Q: What does DFT (PBE) give for scandium antimonide [Fm-3m, no. 225] (lattice fixed to that of ScBi)?
A: The elastic constant C44 is 23.59 GPa.

In experiments on Fe (Im-3m), the C44 is 116 GPa (α, 298 K), the ordered moment is 2.2 μB (for Fe, by neutron scattering), the Poisson's ratio is 0.29 (α, 298 K), the longitudinal speed of sound is 5920 m/s (acoustic wave velocities), the transverse speed of sound is 3240 m/s (298 K, Armco iron) and the Debye temperature is 470 K (α).
Task: estimate the DFT-LDA result for iron [Im-3m, no. 229].
Answer: elastic constant C44 147.2 GPa, maximum local spin moment 2.051 μ_B, polycrystalline Poisson's ratio ν (Hill average) 0.301, longitudinal sound velocity vl (polycrystalline) 6.799 km s⁻¹, polycrystalline shear wave velocity 3.625 km s⁻¹ and θD from elastic constants 551.8 K

Q: What does MACE-MPA-0 (machine-learned potential) give for InBNP [P3m1, no. 156]?
A: The elastic constant C44 is 27.47 GPa, the polycrystalline Poisson's ratio ν (Hill average) is 0.283, the longitudinal sound velocity vl (polycrystalline) is 5.064 km s⁻¹, the polycrystalline shear wave velocity is 2.784 km s⁻¹ and the θD from elastic constants is 381.4 K.

Q: What does PET-MAD-S 1.6 (machine-learned potential) give for AuAlSn2 [P-3m1, no. 164]?
A: The elastic constant C44 is 21.88 GPa, the polycrystalline Poisson's ratio ν (Hill average) is 0.353, the longitudinal sound velocity vl (polycrystalline) is 3.467 km s⁻¹, the polycrystalline shear wave velocity is 1.654 km s⁻¹ and the θD from elastic constants is 194.6 K.

Q: What does GFN1-xTB (tight binding) give for Ga3AlP4 [P-4m2, no. 115]?
A: The elastic constant C44 is 43.16 GPa, the polycrystalline Poisson's ratio ν (Hill average) is 0.288, the empirical Vickers hardness estimate is 5.192 GPa, the longitudinal sound velocity vl (polycrystalline) is 5.861 km s⁻¹, the polycrystalline shear wave velocity is 3.198 km s⁻¹ and the θD from elastic constants is 377.7 K.

Task: estimate the SevenNet-0+D3(BJ) (machine-learned potential) result for Ga8Se7S [P3m1, no. 156].
Answer: elastic constant C44 7.35 GPa

Q: What does MACE-MPA-0 (machine-learned potential) give for CaBe2As2 [P-3m1, no. 164]?
A: The elastic constant C44 is 28.56 GPa, the polycrystalline Poisson's ratio ν (Hill average) is 0.269, the longitudinal sound velocity vl (polycrystalline) is 5.796 km s⁻¹, the polycrystalline shear wave velocity is 3.259 km s⁻¹ and the θD from elastic constants is 411.2 K.

Task: estimate the MACE-MPA-0 (machine-learned potential) result for NiZnTe2 [R3m, no. 160].
Answer: elastic constant C44 16.18 GPa, polycrystalline Poisson's ratio ν (Hill average) 0.353, longitudinal sound velocity vl (polycrystalline) 3.568 km s⁻¹, polycrystalline shear wave velocity 1.701 km s⁻¹ and θD from elastic constants 191.2 K

Q: What does PET-OMat-S (machine-learned potential) give for 2H-gallium antimonide?
A: The elastic constant C44 is 23.81 GPa.

Q: What does PET-OMat-S (machine-learned potential) give for Nb3V2N5 [I4/mmm]?
A: The elastic constant C44 is 86.78 GPa, the polycrystalline Poisson's ratio ν (Hill average) is 0.303, the longitudinal sound velocity vl (polycrystalline) is 7.848 km s⁻¹, the polycrystalline shear wave velocity is 4.171 km s⁻¹ and the θD from elastic constants is 638.5 K.

Task: estimate the MACE-MPA-0 (machine-learned potential) result for MgHgS2 [P-4m2].
Answer: elastic constant C44 26.41 GPa, polycrystalline Poisson's ratio ν (Hill average) 0.350, longitudinal sound velocity vl (polycrystalline) 3.949 km s⁻¹, polycrystalline shear wave velocity 1.899 km s⁻¹ and θD from elastic constants 217.1 K

Q: What does GFN1-xTB (tight binding) give for Si5Ge7 [P3, no. 143]?
A: The elastic constant C44 is 29.36 GPa.

Task: estimate the MACE-MPA-0 (machine-learned potential) result for Al3GaS6 [R3, no. 146].
Answer: elastic constant C44 31.35 GPa, polycrystalline Poisson's ratio ν (Hill average) 0.316, longitudinal sound velocity vl (polycrystalline) 6.784 km s⁻¹, polycrystalline shear wave velocity 3.521 km s⁻¹ and θD from elastic constants 448.5 K

Experiment gives GaN (P63mc) a C44 of 105 GPa (wurtzite), a Poisson's ratio of 0.18 (single crystal, 298 K), a Vickers hardness of 15.1 GPa, a longitudinal speed of sound of 7.8 km/s (from the single-crystal elastic constants), a transverse speed of sound of 4.444 km/s (single crystal, average of measured single-crystal elastic constants) and a Debye temperature of 600 K (wurtzite).
Task: estimate the PW91 result for gallium nitride.
Answer: elastic constant C44 85.76 GPa, polycrystalline Poisson's ratio ν (Hill average) 0.272, empirical Vickers hardness estimate 15.03 GPa, longitudinal sound velocity vl (polycrystalline) 7.439 km s⁻¹, polycrystalline shear wave velocity 4.164 km s⁻¹ and θD from elastic constants 600.9 K

Task: estimate the DFT-LDA result for Sn3Si5 [P-43m, no. 215].
Answer: elastic constant C44 54.34 GPa, polycrystalline Poisson's ratio ν (Hill average) 0.243, empirical Vickers hardness estimate 6.635 GPa, longitudinal sound velocity vl (polycrystalline) 5.572 km s⁻¹, polycrystalline shear wave velocity 3.246 km s⁻¹ and θD from elastic constants 368.0 K

Task: estimate the PET-OMAD-S (machine-learned potential) result for Te3MoO12 [R-3, no. 148].
Answer: elastic constant C44 135.4 GPa, polycrystalline Poisson's ratio ν (Hill average) 0.182, longitudinal sound velocity vl (polycrystalline) 6.263 km s⁻¹, polycrystalline shear wave velocity 3.905 km s⁻¹ and θD from elastic constants 547.7 K